## Cs3As [P63cm]
GGA-PBEsol results
V/N: 45.2 Å3/atom
experimental value: volume 46.77 Å³/atom (293 K, diffraction)

## NiAs-type PbPt
MACE-MPA-0 (a learned potential that was trained on PBE), at its own relaxed structure and not DFT's results
V/N: 23.1 Å3/atom
experimental value: volume 21.49 Å³/atom (diffraction)

## hcp Er
rev-vdW-DF2 results
V/N: 29.7 Å3/atom
experimental value: volume 30.64 Å³/atom (diffraction)

## LuCd4O(BO3)3 [Cm]
BLYP results
V/N: 12.6 Å3/atom
experimental value: volume 11.77 Å³/atom (293 K, diffraction)

## B1 SeSr
revPBE results
V/N: 32.2 Å3/atom
experimental value: volume 30.23 Å³/atom (diffraction)

## hexagonal CaOSZn [P63mc]
GGA-PBE results
V/N: 17.7 Å3/atom

## InF3 [R-3c]
r²SCAN+rVV10 results
V/N: 14.0 Å3/atom
experimental value: volume 15.19 Å³/atom (diffraction)

## cubic Cr2HgSe4 [Fd-3m]
B3LYP results
V/N: 23.8 Å3/atom